Simulation summary

Within r2SCAN+rVV10, Sc2PbS4 [Fd-3m, No. 227] is found to have a magnetization M of 0.00 Bohr magnetons per atom.
Within r2SCAN+rVV10, the B2SO6(213) surface [I-42m, No. 121] is found to have an E_surf of 0.17 J/m².
Within r²SCAN, cubic yttria (no spin) is found to have an atomic volume of 14.9 A^3/atom. When Y2O3 (Ia-3) is measured, the volume is 14.89 Å³/atom (diffraction).
Co5Eu [Pnma, No. 62] was studied in r²SCAN, where its E_form equals 0.06 eV atom⁻¹.